1. WVCN (space group I-4m2, tetragonal): PBEsol D(E) averaged from about 0.2 eV below to about 0.2 eV above E<sub>F</sub> 0.655 states/eV per atom, spin polarization near the Fermi level 5.67 %, highest spin magnetic moment among all atomic sites 0.368 Bohr magnetons
2. indium trichloride, two-dimensional crystal: GLLB-SC computed bandgap energy 6.79 eV
3. Mg<sub>4</sub>CdZnO<sub>6</sub> (space group P2/m, monoclinic), under 16 GPa: HSE06@PBE computed lowest direct band-gap energy E<sub>dir</sub> 4.790 eV
4. wurtzite CdS (space group P63mc): PBE V/N 25.9 Å³ per atom; vs observed: volume = 25.12 Å³/atom (diffraction)
5. Fe3Co2Mn (space group P4/mmm), -1% biaxial strain in the (001) plane: PET-OMat-S (machine-learned potential) V/N 11.3 Å³ per atom
6. Mg<sub>4</sub>TeO<sub>7</sub> (space group F-43m, cubic), -3.6% (001) biaxial strain, out-of-plane dimension fixed: PBEsol electron effective mass m* 0.31 m0
7. Ag<sub>3</sub>Au<sub>3</sub>GaSb (space group R3m, rhombohedral): LAK D(E) averaged from about 0.2 eV below to about 0.2 eV above E<sub>F</sub> 0.274 states/eV per atom
8. CsTlBrF<sub>2</sub> (space group Imm2, orthorhombic): PBE largest F–ligand distance in the first coordination shell 2.249 Å
9. Ge<sub>6</sub>SeTe<sub>5</sub> (space group Cm, monoclinic): PET-OMat-S (machine-learned potential) incompressibility 29 GPa
10. AgLiTaNbO6 (space group R3), +2% uniaxial strain along [0001], other dimensions held: PBEsol computed lowest direct band-gap energy E<sub>dir</sub> 2.305 eV
11. lead(II) zirconate (space group P4mm, tetragonal), +1.5% (100) biaxial strain, out-of-plane dimension fixed: PBE strain energy E<sub>s</sub> 4.509 meV/atom, ⟨σ<sub>∥</sub>⟩ (tension positive) 3.395 GPa
12. ordered AlP<sub>0.8</sub>As<sub>0.2</sub> (space group I-4, tetragonal): PET-MAD-S 1.6 (machine-learned potential) V/N 21.0 Å³ per atom